Fr₃K₂AgSb₂ in #166, neutral Sb_Ag defect, 32-atom cell by PBE0 (remark: doubtful) -> calculated widest DOS gap near the Fermi level E_F 0.961 eV, calculated HOMO-LUMO energy gap ΔE_HL 0.961 eV
NbV3O10 in Pm, Ta substituting for V (site 1 of 3), 8.33% Ta by PBEsol -> calculated widest DOS gap near the Fermi level E_F 1.345 eV, calculated HOMO-LUMO energy gap ΔE_HL 1.345 eV
chalcopyrite AgInS₂, vanadium replacing Ag, 25% V by TASK (remark: doubtful: the moment doesn't fit the electron count, so bands are partly filled on this k-mesh) -> calculated widest DOS gap near the Fermi level E_F 0.862 eV, calculated HOMO-LUMO energy gap ΔE_HL 0.000 eV [experiment: undoped AgInS2 (I-42d): band gap 1.87 eV (300 K)]
orthorhombic CuGeO₃ by HISS (remark: not the ground state) -> calculated widest DOS gap near the Fermi level E_F 4.350 eV, calculated HOMO-LUMO energy gap ΔE_HL 4.350 eV, largest single-site spin moment (m_max) 0.800 Bohr magnetons [experiment: band gap 3.5 eV (orthorhombic chain germanate, optical absorption)]
Cd3ZnSSe3 in Pm, neutral S-on-Se antisite (site 3 of 3), 32-atom cell by r2SCAN -> calculated widest DOS gap near the Fermi level E_F 1.181 eV, calculated HOMO-LUMO energy gap ΔE_HL 1.181 eV
orthorhombic SiAs2 in Pbam by r2SCAN+D3(BJ) -> calculated widest DOS gap near the Fermi level E_F 1.145 eV, calculated HOMO-LUMO energy gap ΔE_HL 1.145 eV
NaCr₅Se₈ in #12 by N12-SX -> calculated widest DOS gap near the Fermi level E_F 1.312 eV, calculated HOMO-LUMO energy gap ΔE_HL 1.312 eV, largest single-site spin moment (m_max) 2.902 Bohr magnetons
K2NiF4-type Ca₂SiO₄, Au_Ca defect, 1 in 10 by B1WC -> calculated widest DOS gap near the Fermi level E_F 2.695 eV, calculated HOMO-LUMO energy gap ΔE_HL 1.094 eV, total magnetization of the cell 1 Bohr magnetons, largest single-site spin moment (m_max) 0.453 Bohr magnetons
keatite (SiO₂) by revTPSS -> calculated widest DOS gap near the Fermi level E_F 6.082 eV, calculated HOMO-LUMO energy gap ΔE_HL 6.082 eV [experiment: SiO2 (phase not stated): band gap 9.0 eV (300 K)]
hexagonal GaN by DD-RSH-CAM -> calculated widest DOS gap near the Fermi level E_F 3.714 eV, calculated HOMO-LUMO energy gap ΔE_HL 3.714 eV [experiment: band gap 3.39 eV (bulk)]
H4MnO2Cl2 in C2/m, neutral H vacancy, 36-atom cell by LDA (remark: not the ground state) -> calculated widest DOS gap near the Fermi level E_F 0.717 eV, calculated HOMO-LUMO energy gap ΔE_HL 0.369 eV
ZnCo₂O₄ in #141, Ir_Co defect, 1 in 8 by r2SCAN0 -> calculated widest DOS gap near the Fermi level E_F 3.277 eV, calculated HOMO-LUMO energy gap ΔE_HL 3.277 eV [experiment: ZnCo2O4 (Fd-3m): optical gap 2.26 eV (film, optical transmission)]
KMg₄Sb₃ in #123, Ag_Mg defect, 1 in 16 by r2SCAN -> calculated widest DOS gap near the Fermi level E_F 0.984 eV, calculated HOMO-LUMO energy gap ΔE_HL 0.000 eV
ordered Sn₀.₂₅Ge₀.₅Si₀.₂₅Se₂ in #3, Ga_Ge defect (site 2 of 2), 1 in 8 by HSE06 (remark: doubtful: the k-mesh, or the interpolation on it, may be too coarse) -> calculated widest DOS gap near the Fermi level E_F 2.241 eV
orthorhombic SiS₂, Pb_Si defect, 25% Pb by HSE06+D3 -> calculated widest DOS gap near the Fermi level E_F 2.194 eV, calculated HOMO-LUMO energy gap ΔE_HL 2.194 eV
Li2In2STe3 in C2 by HISS -> calculated widest DOS gap near the Fermi level E_F 2.557 eV, calculated HOMO-LUMO energy gap ΔE_HL 2.557 eV
Mg₃CdZn₃O₇ in #8, neutral V_O defect (site 1 of 7), 28-atom cell by HSE06 -> calculated widest DOS gap near the Fermi level E_F 2.529 eV, calculated HOMO-LUMO energy gap ΔE_HL 2.529 eV
In6P2As3Sb in P-4m2 by HSE06 -> calculated widest DOS gap near the Fermi level E_F 0.410 eV, calculated HOMO-LUMO energy gap ΔE_HL 0.410 eV
Li₂MgCoF₆ in #146 by DD-r2SCANH -> calculated widest DOS gap near the Fermi level E_F 9.904 eV, calculated HOMO-LUMO energy gap ΔE_HL 9.904 eV, largest single-site spin moment (m_max) 2.781 Bohr magnetons
double perovskite Sr₂CoTeO₆, Ni_Co defect, 1 in 4 by HISS -> calculated widest DOS gap near the Fermi level E_F 4.226 eV, calculated HOMO-LUMO energy gap ΔE_HL 4.226 eV, total magnetization of the cell 11 Bohr magnetons, largest single-site spin moment (m_max) 2.722 Bohr magnetons
ordered Hg₀.₆Zn₀.₄Te in #8, Se_Te defect (site 4 of 5), 1 in 15 by HSE06 -> calculated widest DOS gap near the Fermi level E_F 0.516 eV, calculated HOMO-LUMO energy gap ΔE_HL 0.516 eV
monoclinic Ag₂CO₃, Pb_Ag defect, 1 in 12 by r2SCAN -> calculated widest DOS gap near the Fermi level E_F 1.003 eV, calculated HOMO-LUMO energy gap ΔE_HL 0.000 eV [experiment: Ag2CO3 (P21/m): optical gap 2.36 eV (from a Tauc plot for an indirect gap, at an unstated temperature, by diffuse reflectance, on a powder)]
delafossite AgInO₂ in #166 by TASK -> calculated widest DOS gap near the Fermi level E_F 1.419 eV, calculated HOMO-LUMO energy gap ΔE_HL 1.419 eV [experiment: band gap 2.05 eV (3-layer polytype, powder, diffuse reflectance)]
In₂S₃ in #8, neutral Hᵢ defect, 35-atom cell by TASK -> calculated widest DOS gap near the Fermi level E_F 2.140 eV, calculated HOMO-LUMO energy gap ΔE_HL 0.000 eV [experiment: undoped In2S3 (I41/amd): band gap 2.1 eV]